crystal  symmetry  measured  method  G [GPa]  E-modulus [GPa]  Poisson's ratio (μ)  crystal density [g/cm3]  bulk modulus [GPa]  universal anisotropy
CaY2Te2Se2  P2/m, No. 10  -  r²SCAN+rVV10  27.4  67.4  0.23  4.79  40.8  0.53
Ca3Ga2Si4  C2/m, No. 12  -  r2SCAN  39.1  96.7  0.24  3.27  54.3  0.70
Mn2Pt3Cu  Pmmm  -  r2SCAN  84.4  221  0.31  14.7  190  0.67
LaYBi2  R-3m, No. 166  -  r²SCAN+rVV10  33.0  82.9  0.26  7.96  56.5  1.4
Sr8PdPt2  C2/m, No. 12  -  r2SCAN  12.4  31.9  0.28  4.52  24.1  0.55
BaGa2O3S  Imm2, No. 44  -  r2SCAN  35.6  91.4  0.28  4.85  69.5  0.23
C14H14Cu2I2N4  C2/c, No. 15  -  r²SCAN+rVV10  5.6  14.9  0.33  2.47  14.4  2.5
CuC3NH4I  P-1, No. 2  -  r²SCAN+rVV10  9.0  23.2  0.29  3.30  16.0  3.8
As2Te  P-3m1, No. 164  -  r²SCAN+rVV10  27.5  67.4  0.23  6.16  31.7  3.7
NiCo2AsO6  R3  -  r²SCAN+U  97.0  251  0.30  6.07  203  0.30
InPO4  I41/amd  InPO4 (Cmcm): density = 4.9 g/cm³, bulk modulus = 97 GPa (powder, synchrotron XRD in a diamond anvil cell)  r2SCAN  67.1  177  0.32  5.28  151  1.8
Ca2Pt6Si  C2/m, No. 12  -  r2SCAN  57.3  153  0.34  13.4  157  0.77
Cd2ZnSe2S  Cmc21, No. 36  -  r²SCAN+rVV10  18.9  51.5  0.36  5.31  61.5  0.20
Zn3MnSe4  I-42m  -  r2SCAN  24.9  66.0  0.32  5.04  61.8  0.78
C8H24F6N2Tc  R-3, No. 148  -  r²SCAN+rVV10  5.1  13.9  0.37  1.71  17.5  0.44
SrZnF4  P21/c  -  r2SCAN  24.6  66.6  0.36  4.58  75.1  1.3
Cr4OF11  P1  -  r²SCAN+U  50.9  114  0.12  3.93  45.2  2.6
ScZrAl4  F-43m, No. 216  -  r2SCAN  95.3  221  0.16  3.81  109  0.02
ZnIn2TiO6  R3, No. 146  -  r2SCAN  56.6  148  0.31  6.30  122  1.3
CaYGa2  Amm2  -  r2SCAN  39.1  95.0  0.21  4.48  55.3  0.27
LaSn2Sb  P4/mmm  -  r²SCAN+rVV10  23.0  61.3  0.33  7.51  59.9  1.2
IrPd3B2  C2/m, No. 12  -  r2SCAN  51.8  143  0.38  11.6  195  2.7
Cu4AgAu5  P4/mmm  -  r2SCAN  29.0  81.8  0.41  14.8  150  3.6
Zr3Sn2Se8  C2/m  -  r²SCAN+rVV10  15.2  40.5  0.33  5.29  40.2  3.9
Hf3NbZn12  P4/mmm, No. 123  -  r2SCAN  48.8  129  0.32  9.35  118  2.9
Pd5CuAg4  P4/mmm  -  r2SCAN  44.1  120  0.36  11  145  1.5
Ba2GaSn6  Fm-3m, No. 225  -  r2SCAN  10.3  27.7  0.34  6.24  29.6  2.4
BaAg2GeSe2S2  C2, No. 5  -  r²SCAN+rVV10  17.5  46.4  0.32  5.42  39.9  0.73
Sr3CaS4  Cmmm, No. 65  -  r²SCAN+rVV10  37.6  92.2  0.23  3.42  56.3  0.50
NiPdAu2O4  C2/m, No. 12  -  r²SCAN+U  48.1  131  0.37  10.4  152  1.4
LaZnIn4  P21/m  -  r2SCAN  14.5  40.1  0.38  7.37  56.6  3.1
SrPdWO6  P312, No. 149  -  r2SCAN  42.8  113  0.32  6.25  93.8  0.83